{"compound": "zinc-blende AlAs", "space_group": "F-43m", "system": "+1.5% biaxial strain in the (001) plane", "lab value": "unstrained AlAs (F-43m): band gap 2.16 eV", "method": "GW (G0W0@PBE)", "calculated band gap [eV]": 1.9}
{"compound": "marcasite-type ruthenium diarsenide", "space_group": "Pnnm, #58", "lab value": "band gap 0.8 eV", "method": "GW (G0W0@PBE)", "calculated band gap [eV]": 0.8}
{"compound": "ZrW3O8", "space_group": "P1, #1", "method": "PBE", "calculated band gap [eV]": 0.0}
{"compound": "BaPbTi2O6", "space_group": "P4/mmm, #123", "method": "HSE06", "calculated band gap [eV]": 3.1}
{"compound": "La2RuAlO6", "space_group": "P4/mmm, #123", "method": "AM05", "calculated band gap [eV]": 0.0}
{"compound": "Na2ZnGe", "space_group": "Cmcm, #63", "system": "applied [010]–[100] shear of +3.6%", "method": "LDA", "calculated band gap [eV]": 0.0}
{"compound": "ordered AlAs0.5P0.5", "space_group": "P-4m2, #115", "method": "PBE+D3(BJ)", "calculated band gap [eV]": 1.2}
{"compound": "InAlAsP", "space_group": "Pmm2, #25", "method": "GW (G0W0@PBE)", "calculated band gap [eV]": 1.6}